YFeI (P-3m1) (double counting: following, kelvin: 600) was studied in PBEsol+DMFT at 600 K, where its magnetic-ion share of the DMFT DOS at the gap edge where that share is smaller (0 if gapless or if a wide band sets the gap) equals 0.0 %.
Within HSEsol, Cs2BiInCl6 (C2/m) is found to have a heat of formation of -1.50 eV/atom.
Ba3Zr3O6(BO3)2 (P-62m) was studied in r²SCAN, where its calculated density equals 5.16 g/cm3, its signed distance to the hull of all other phases (positive above) equals 11 meV/atom and its energy of cohesion equals 6.86 eV/atom.
Within r²SCAN, CeB4 (P4/mbm) (spin polarisation off) is found to have a bulk elastic modulus of 187 GPa.
Within r²SCAN+rVV10, La(OH)3·H2O (Pm) is found to have a heat of formation of -1.76 eV/atom.
Within PBE, ErHTe (P6_3/mmc) is found to have a volume per atom of 19.1 A^3/atom.
Cs2PdAs2 (Cmcm) was studied in an optimally tuned hybrid with spin-orbit coupling, where its calculated band gap E_g equals 1.65 eV.
Within r²SCAN+rVV10, LiBaYSe3 (P2_1/m) is found to have a volume per atom of 27.4 A^3/atom.
Within r²SCAN, La11Hg3N5 (Amm2) is found to have a volume per atom of 25.2 A^3/atom.
Within PBE, Ta2B (I4/mcm) is found to have a bulk elastic modulus of 250 GPa.
Within PBEsol, SmCu5Sn (Pnma) is found to have a Hubbard-I f-to-conduction-band excitation energy of 5.4 eV.
LaMnO4 (I41/a) was studied in PBE, where its heat of formation equals -2.39 eV/atom.
Within r²SCAN+U, CsFeTiO4 (P321) is found to have a maximum on-site magnetic moment of 3.66 Bohr magnetons, a saturation magnetic polarisation J_s of 0.00 T and a FM stabilisation energy against the most favourable competing order of -293 meV per magnetic atom.
ordered BeSe0.5S0.5 (I-42d) was studied in HSEsol, where its calculated direct band gap equals 3.52 eV, its calculated density equals 3.49 g/cm3 and its signed distance to the hull of all other phases (positive above) equals 9 meV/atom.
Within r²SCAN, Cs3AsF6 (C2/m) is found to have a volume per atom of 22.6 A^3/atom.
Within HSE06, ZnInON (P3m1) is found to have a calculated band gap E_g of 1.08 eV.
CaCO3 (P-62c) was studied in HSE06, where its volume per atom equals 12.7 A^3/atom. When CaCO3 (R-3c) is measured, the volume is 12.26 Å³/atom (diffraction).
Fe4ZrN5 (I-4m2) was studied in r²SCAN, where its volume per atom equals 11.8 A^3/atom.
Within r²SCAN, TiNbCo2 (Fm-3m) is found to have a net spin moment of 0.74 μ_B/atom.
Within PBE, CaC2O4Cl2 (Fdd2) is found to have a volume per atom of 22.2 A^3/atom.
Within r²SCAN, CsTaF6 (R-3) is found to have a calculated density of 4.89 g/cm3, a signed distance to the hull of all other phases (positive above) of -64 meV/atom and an energy of cohesion of 5.28 eV/atom.
Ba4Mn2Nb2O11 (I4/mmm) was studied in r²SCAN+U, where its heat of formation equals -3.01 eV/atom.
Fe8Rh3Al (P4mm) was studied in r²SCAN, where its volume per atom equals 12.6 A^3/atom.
CsAgCl2 (Pna2_1) was studied in r²SCAN, where its net spin moment equals 0.00 μ_B/atom.